DFT results

ZrPtSi (space group Pnma), (010)-oriented surface, 3.9 Å thick layer
functional: GGA-PBE
work function: 4.28 eV

Hf2PbSi (space group Pmn21), (100)-oriented surface, 7.9 Å thick layer
functional: r2SCAN+rVV10
work function: 3.93 eV

NbIrSi (space group Pnma), (100) surface, 9.6 Å film
functional: PW91
work function: 4.83 eV

VSe2 (space group P-3m1), isolated sheet, 4 monolayers
functional: PBE+D3(BJ)
remark: not the ground state
work function: 5.02 eV
measured: VSe2 (P-3m1): work function = 5 eV (film, 1 layer, 300 K, synchrotron photoemission)

trigonal Te, (0001)-oriented surface, 11.9 Å thick layer
functional: PBEsol+D3
work function: 5.41 eV
measured: Te (P3121): work function = 4.7 eV (contact potential)

PtPdGeSi (space group P21/m), (001) surface, 12.2 Å film
functional: RPBE
work function: 4.28 eV

rock-salt ScN, (110)-oriented surface, 15.8 Å thick layer
functional: GGA-PBEsol
work function: 3.29 eV

rock-salt AlAs, (001)-oriented surface, 13.1 Å thick layer
functional: rSCAN
work function: 4.92 eV